DFT results

1. TiVP2S6, sheet, +0.8% biaxial strain in its plane: LDA density of states within about 0.2 eV of the Fermi energy 0.320 states/eV per atom, spin polarization near the Fermi level -94.12 %, maximum site-projected spin moment 1.399 μ_B, ΔE vs. the undeformed cell 0.923 meV per atom, average in-plane stress σ2D (+ tensile, − compressive) 0.747 N/m
2. ordered W0.5Mo0.5B2 (#166), -0.75% isotropic strain within the (10-10) plane: LDA density of states within about 0.4 eV of the Fermi energy 0.276 states/eV per atom
3. Mn2P2S3Se3 (#146), +1% isotropic strain within the (0001) plane: LDA calculated energy band gap 0.89 eV
4. Ge2HfN4 (#6), +4.5% isotropic strain within the (010) plane: PBEsol mean in-plane stress (negative in compression) 13.10 GPa
5. filled skutterudite SrFe4Sb12: RPBE maximum site-projected spin moment 0.654 μ_B
6. ordered WS0.25Se1.75 (#156): PBE+D3(BJ) heat of formation -0.59 eV per atom
7. CsKGe2Cl6 (#123): PET-OMat-S+D3(BJ) (machine-learned potential) (remark: without LO-TO splitting) highest Γ-point phonon frequency 240 cm-1
8. AZTS (#31): SevenNet-0 (machine-learned potential) average volume per atom 23.8 Å³/atom
9. Ti4SiC (#74): rev-vdW-DF2 density of states within about 0.4 eV of the Fermi energy 0.834 states/eV per atom
10. copper indium ditelluride (#156): PET-MAD-S 1.6 (machine-learned potential) K0 45 GPa [experiment: CuInTe2 (I-42d): bulk modulus 45.4 GPa]
11. ZrMoN2 (#166), under 10 GPa: r2SCAN density of states within about 0.2 eV of the Fermi energy 0.479 states/eV per atom, average Fermi velocity 5.106 10⁵ m/s
12. 2H-SiC (P63mc), -0.75% biaxial strain in the (0001) plane: rSCAN calculated energy band gap 2.59 eV [experiment: unstrained SiC (2H, P63mc): band gap 3.2 eV]
13. ordered WSe1.5S0.5 (#8), +1.6% isotropic strain within the (001) plane: GFN1-xTB (tight binding) ΔE vs. the undeformed cell 5.988 meV per atom, mean in-plane stress (negative in compression) 3.196 GPa
14. bismuth selenide bromide (#62): PBE+D3(BJ) average volume per atom 29.2 Å³/atom
15. C54-titanium disilicide: r2SCAN average volume per atom 14.0 Å³/atom [experiment: volume 14.14 Å³/atom (diffraction)]
16. Ga2Al2N3P (#156): PBE average volume per atom 13.2 Å³/atom
17. SrAl2HfO6 (#44): PBE distance from Al to its farthest first-shell neighbor 2.079 angstrom
18. Bi2Te3 (R-3m), at 4.5 GPa: optB88-vdW calculated minimum vertical band gap 0.233 eV [experiment: Bi2Te3 (R-3m) at ambient pressure: smallest direct gap 0.18 eV]
19. zirconium orthogermanate (#4): r2SCANh calculated minimum vertical band gap 4.833 eV
20. hexagonal cesium cadmium tribromide, [11-20]–[1-100] shear strain: +3.6%: PBEsol ΔE vs. the undeformed cell 1.171 meV per atom, shearing stress 0.306 GPa
21. zinc-blende beryllium selenide (#216), uniaxial strain ∥ [110]: +2%, transverse dimensions constant: GW (G0W0 from PBEsol) calculated energy band gap 3.57 eV [experiment: unstrained BeSe (F-43m): band gap 4.2 eV]
22. ordered Sn0.5Ge0.5O2 (#65), +2.4% strain applied along the [010] axis: PET-OMat-S (machine-learned potential) average volume per atom 11.4 Å³/atom
23. NaBiO2 (#12): PBE minimum nearest-neighbour distance for Bi 2.142 angstrom
24. Gd2O2Te (I4/mmm): r2SCAN (remark: without LO-TO splitting) highest Γ-point phonon frequency 492 cm-1
25. Ag4CuAl5 (#187), under 4.5 GPa: PBEsol average volume per atom 15.1 Å³/atom
26. TiMoCo2Al4 (Pmm2): MACE-MPA-0 (machine-learned potential) shear modulus (VRH average) 52.58 GPa, polycrystalline Young's modulus (Hill) 141.1 GPa
27. Hf2CrN3 (#164), +4.5% isotropic strain within the (0001) plane: PBE (remark: doubtful) lattice parameter c 7.126 angstrom, minimum first-shell distance around Hf 2.233 angstrom
28. CrVO4-type PVO4 (#63), ferromagnetic (001) planes stacked antiferromagnetically: LDA+U net magnetic moment μ 0.00 μ_B/atom
29. SnPtS4 (#156), -0.8% isotropic strain within the (0001) plane: WC calculated energy band gap 0.69 eV
30. In4PAs2Sb (#156), P3m1 configuration, 10% heteroatomic pairs: PBEsol heat of formation -0.13 eV per atom
31. Zr10AlSi6Sn (P-31m): r2SCAN average volume per atom 19.0 Å³/atom
32. In2YAlN4 (#8): PET-OMat-S (machine-learned potential) heat of formation -0.64 eV per atom